Calculated properties

PBEsol run on InAl2 (space group I4/mmm), at 12 GPa (remark: doubtful) finished: average electron speed at the Fermi level = 11.73 10⁵ m/s
PBE+SOC run on InLi (space group Pm-3m, no. 221) finished: average electron speed at the Fermi level = 11.87 10⁵ m/s
r²SCAN run on AlMo (space group Cmmm, no. 65), +4.5% [100] uniaxial strain (remark: doubtful) finished: average electron speed at the Fermi level = 6.304 10⁵ m/s, E(ε) − E(0) = 16.23 meV per atom
r²SCAN run on EuSe (space group Fm-3m, no. 225) finished: average electron speed at the Fermi level = 1.670 10⁵ m/s, maximum local spin moment = 6.531 μ_B [observed: ordered moment 6.96 μB (NaCl type, for Eu, extrapolated to 0 K)]
PBE run on CoOPtSe (space group R3m, no. 160) finished: average electron speed at the Fermi level = 3.152 10⁵ m/s
r²SCAN run on L12 Au3Ni (space group Pm-3m) finished: average electron speed at the Fermi level = 4.933 10⁵ m/s
PBE+SOC run on hcp Pt finished: average electron speed at the Fermi level = 3.456 10⁵ m/s
PBE run on SnPb3 (space group P3m1) finished: average electron speed at the Fermi level = 4.335 10⁵ m/s
PBE run on AuIn (space group P-3m1, no. 164) (remark: doubtful) finished: average electron speed at the Fermi level = 8.582 10⁵ m/s
r²SCAN run on HgLi3 (space group I4/mmm, no. 139) finished: average electron speed at the Fermi level = 8.285 10⁵ m/s
PBEsol run on HgPd2Sc (space group Fm-3m, no. 225) (remark: doubtful) finished: average electron speed at the Fermi level = 6.001 10⁵ m/s
r²SCAN run on HfN (space group P63/mmc, no. 194), initially NiAs-type (remark: doubtful) finished: average electron speed at the Fermi level = 5.805 10⁵ m/s
PBEsol run on bcc Ag finished: average electron speed at the Fermi level = 13.67 10⁵ m/s, elastic stiffness coefficient c11 = 107.5 GPa, elastic stiffness coefficient c12 = 118.2 GPa, elastic stiffness coefficient c44 = 66.16 GPa
LDA run on Mg2PdZn (space group P4/mmm, no. 123) (remark: doubtful) finished: average electron speed at the Fermi level = 9.818 10⁵ m/s
vdW-DF run on hcp Co (remark: doubtful) finished: average electron speed at the Fermi level = 3.216 10⁵ m/s
LDA run on Br2LaZr (space group R3m, no. 160) finished: average electron speed at the Fermi level = 1.080 10⁵ m/s
rev-vdW-DF2 run on BePbSTe (space group R3m, no. 160) finished: average electron speed at the Fermi level = 11.46 10⁵ m/s
LDA run on CeSb (space group Fm-3m, no. 225), +2% equibiaxial strain in (001) finished: average electron speed at the Fermi level = 0.580 10⁵ m/s, maximum local spin moment = 1.129 μ_B [observed: unstrained CeSb (magnetically ordered phases, Fm-3m): ordered moment 2 μB (for Ce, quoted from earlier experiments)]
revTPSS run on CsCl-type AlIr finished: average electron speed at the Fermi level = 4.069 10⁵ m/s
LDA run on B2 WMo (space group Pm-3m) (remark: doubtful) finished: average electron speed at the Fermi level = 6.142 10⁵ m/s
TPSS run on SSeZr (space group R3m, no. 160) finished: average electron speed at the Fermi level = 1.836 10⁵ m/s
SCAN run on Cu2Ir (space group P-3m1, no. 164), -1.5% equibiaxial strain in (0001) (remark: doubtful) finished: average electron speed at the Fermi level = 4.748 10⁵ m/s
rev-vdW-DF2 run on HfTe2 (space group P-3m1, no. 164) (remark: doubtful) finished: average electron speed at the Fermi level = 4.570 10⁵ m/s
PBE+D3(BJ) run on GaAl (space group Pm-3m) (remark: doubtful) finished: average electron speed at the Fermi level = 14.76 10⁵ m/s
RPBE+D3 run on hcp Mg (space group P63/mmc, no. 194) (remark: doubtful) finished: average electron speed at the Fermi level = 9.117 10⁵ m/s
LDA run on CoNiSiSn (space group P4mm, no. 99), at the lattice parameters of CoNiGeSi finished: average electron speed at the Fermi level = 3.831 10⁵ m/s
PBEsol run on InPdSi (space group I4mm, no. 107) (remark: doubtful) finished: average electron speed at the Fermi level = 9.122 10⁵ m/s
PBE run on Mo3Pt (space group Pm-3m, no. 221) (remark: doubtful) finished: average electron speed at the Fermi level = 6.048 10⁵ m/s
r²SCAN run on hcp Sr (space group P63/mmc, no. 194) (remark: doubtful) finished: average electron speed at the Fermi level = 2.985 10⁵ m/s
PBE run on O3Tc (space group Pm-3m, no. 221) finished: average electron speed at the Fermi level = 7.365 10⁵ m/s, modulus of rigidity (Hill average) = 117.0 GPa, Young's modulus (Voigt–Reuss–Hill average) = 296.4 GPa, elastic stiffness coefficient c11 = 533.2 GPa, elastic stiffness coefficient c12 = 51.29 GPa, elastic stiffness coefficient c44 = 68.75 GPa
rVV10 run on ThCo2 (space group P6/mmm) finished: average electron speed at the Fermi level = 1.320 10⁵ m/s
r²SCAN run on Hg (space group P6/mmm, no. 191), +1.6% [0001] uniaxial strain finished: average electron speed at the Fermi level = 9.819 10⁵ m/s, E(ε) − E(0) = 0.443 meV per atom, tension-positive uniaxial stress = 0.408 GPa